At the MACE-MPA-0 (machine-learned potential) level, orthorhombic Mo3Rh in Immm, #71 shows a bulk modulus B0 of 270 GPa. According to DFT (PBEsol), trigonal CaO6SeSn in P312, #149 (remark: without LO-TO splitting) has a highest optical phonon frequency at Γ of 660 cm-1. At the hybrid DFT (HSE06) level, orthorhombic TaW5 in Cmmm, #65 shows a Debye temperature from elastic constants of 366.1 K. At the SevenNet-l3i5 (machine-learned potential) level, cubic AlMg in Pm-3m, #221 shows an atomic volume of 19.4 Å³/atom. According to DFT (r2SCAN), orthorhombic Ag3Mo in Pmmm, #47 (remark: doubtful) has a Fermi-surface average of vF of 3.700 10⁵ m/s. At the DFT (PBEsol) level, TaZr3CN3 in Pmm2 (on the lattice of HfZr3CN3) (remark: doubtful: the k-mesh, or the interpolation on it, may be too coarse) shows an electronic density of states near the Fermi level (within about 0.2 eV) of 0.330 states/eV per atom. At the hybrid DFT (HSE06) level, tetragonal AsBaPRh2 in I4mm, #107 (remark: without LO-TO splitting) shows a highest optical phonon frequency at Γ of 360 cm-1. At the hybrid DFT (HSE06) level, monoclinic MoO2S2Tl2 in C2/c, #15 shows a heat of formation of -1.03 eV/atom. According to hybrid DFT (HSE06), rhombohedral Cs2H9RbZn3 in R-3m, #166 has a heat of formation of -0.04 eV/atom. At the DFT (PBEsol) level, tetragonal AlMnSi in I4mm, #107 shows an atomic volume of 11.9 Å³/atom. At the DFT-LDA level, rock salt SeSn in Fm-3m, #225 ([111] axis strained uniaxially by -1.5%) shows a strain energy of 0.959 meV per atom and a uniaxial tensile stress (negative in compression) of -0.773 GPa. At the mBEEF level, tetragonal SbScZn2 in I4/mmm, #139 shows an atomic volume of 19.2 Å³/atom. At the DFT (PBEsol) level, GaAlN2 in P4/mmm (+1.5% uniaxial strain along [100]) shows a n_avg (long-wavelength limit, mean over directions) of 2.564. According to SevenNet-l3i5 (machine-learned potential), triclinic AlCu2S3SeTl in P1, #1 has an arithmetic mean of the Voigt and Reuss shear moduli of 20.75 GPa, an E_VRH of 56.31 GPa, a highest zone-center phonon frequency of the computed cell of 394.1 cm-1, an enthalpy of mixing ΔH_mix from the I-4 end members Cu2TlAlSe4 and Cu2TlAlS4 of 0.050 meV per atom, a Voigt-Reuss-Hill Poisson ratio ν_VRH of 0.357 and a polycrystalline longitudinal sound velocity of 4.260 km/s. At the DFT-LDA level, monoclinic Ba2Bi2O2S2Te in C2/m, #12 shows a hole eff. mass (directional harmonic avg.) of 0.550 m₀. According to DFT (PBEsol), tetragonal AgAlGeO4 in I-4, #82 has a static relative permittivity of 7.3. According to r2SCAN+SOC, tetragonal BaPtSiSn2 in I4mm, #107 has a computed E_gap of 0.00 eV. According to DFT (PBEsol), rock-salt TaC in Fm-3m (+1.6% biaxial strain in the (110) plane) has a total EPC strength λ of 0.846 and a 300 K electron mean free path of 4.150 nm. When unstrained TaC (rock salt, Fm-3m) is measured, the electron–phonon coupling constant is 0.65 (powder, by McMillan's formula, specific heat and Tc with McMillan formula). At the DFT (PBEsol) level, HgNi in Pm-3m (on the lattice of AuNi) shows a magnetic moment of 0.00 μB/atom. At the DFT (PBEsol) level, tetragonal CuMn in P4/mmm, #123 (remark: doubtful: it relaxed to a cell whose proportions differ from the given one's by over 8%) shows an atomic volume of 11.7 Å³/atom. According to DFT (r2SCAN), trigonal AlIn2NP2 in P3m1, #156 has a heat of formation of -0.17 eV/atom. At the r2SCAN+D3(BJ) level, 3R-InSe ((0001) plane strained biaxially by -3%) (remark: without LO-TO splitting) shows a highest optical phonon frequency at Γ of 241 cm-1. Experimentally, unstrained InSe (γ (3R), R3m) has a highest zone-centre phonon of 225 cm⁻¹ (single crystal, A1 nonpolar mode, Raman scattering). According to hybrid DFT (HSE06), Ti2As in P-62m has a heat of formation of -0.96 eV/atom. According to PET-OMAD-S+D3(BJ) (machine-learned potential), MgLu2HfO6 in R-3 (remark: without LO-TO splitting) has a highest optical phonon frequency at Γ of 662 cm-1. At the DFT (PBEsol) level, Ba2Sr2Cd4Si3Ge in I4mm shows a lowest zone-centre optic mode frequency (negative when imaginary) of 65.73 cm-1. At the hybrid DFT (HSE06) level, monoclinic C5Si4Ta in Cm, #8 shows an atomic volume of 11.1 Å³/atom. According to DFT-LDA, monoclinic Ag3NaS4Sr2 in Cm, #8 has a hole eff. mass (directional harmonic avg.) of 0.429 m₀. At the hybrid DFT (HSE06) level, rhombohedral CdPb3S3Se in R3m, #160 shows a computed E_gap of 1.41 eV. According to hybrid DFT (HSE06), trigonal GaO6ScW in P-31c, #163 has a computed E_gap of 3.72 eV. At the DFT (PBEsol) level, monoclinic O7Si2SnZr in C2, #5 shows a heat of formation of -2.70 eV/atom. According to DFT (PBEsol), trigonal ordered Ga0.25Al0.75As0.75Sb0.25 in P3m1, #156 has a lowest zone-centre optic mode frequency (negative when imaginary) of 42.03 cm-1. At the DD-r2SCANH level, MgLa2GeO6 in R-3 shows a computed smallest direct gap of 7.054 eV.